Compound, Space group, Theory, Magnetization M [μB per atom], experiment
Cs3Y2PaSe6, C2/m, r2SCAN+rVV10, 0.00, -
Br2 Cl2 Ni1 Rb2, "Cmmm, No. 65", r2SCAN+U+rVV10, 0.00, -
As3 La8 N1 P3, "R-3m, No. 166", r2SCAN+rVV10, 0.09, -
Fe1 H6 O12 P3, "R-3c, No. 167", r2SCAN+U, 0.00, -
F12 Fr4 Hg3 Na1, "Im-3m, No. 229", DFT-r2SCAN, 0.05, -
Cl2 Ni1 O8, "R-3, No. 148", r2SCAN+rVV10, 0.18, -
C8H24Cl6N2Re, "Fm-3m, No. 225", r2SCAN+rVV10, 0.07, -
B2 Ba1 Cr1 O6, "P-1, No. 2", r2SCAN+U, 0.20, -
Sr2CoFeO6, I4/mmm, r2SCAN+U, 0.70, "SrFe0.5Co0.5O3 (alloy, Pm-3m): saturation moment per atom 0.6 μB"
F11 Fe1 Zr2, "Ibam, No. 72", r2SCAN+U, 0.00, -
Lu5 O12 Re2, "C2/m, No. 12", DFT-r2SCAN, 0.00, -
Gd8 O8 Sn3, "C2/m, No. 12", DFT-r2SCAN, 0.00, -
Cu1 Fe1 Ni2, "Pmmm, No. 47", DFT-r2SCAN, 1.06, -
KV2TeO8, C2/m, DFT-r2SCAN, 0.00, -
Ni7 O21 Sr9, "R-3c, No. 167", r2SCAN+U, 0.00, -
Ti1 V1, "P4/nmm, No. 129", DFT-r2SCAN, 0.00, -
B6 Gd2 Os1, "Pbam, No. 55", DFT-r2SCAN, 1.56, -
Cs2 F2 S2 U1, "C2/m, No. 12", r2SCAN+rVV10, 0.00, -
O5 Ti3, "P1, No. 1", r2SCAN+U, 0.00, -
Au6 Mg1 Mn1, "C2/m, No. 12", DFT-r2SCAN, 0.00, -
Cl6 V1 Zr1, "P-31c, No. 163", r2SCAN+U+rVV10, 0.00, -
Al1 Fe1 Ga1, "I4mm, No. 107", DFT-r2SCAN, 0.00, -
As1 Cu1 Mn1, "Pnma, No. 62", DFT-r2SCAN, 0.00, -
Cd2 F9 Ni1 Tl3, "P-3m1, No. 164", r2SCAN+U, 0.00, -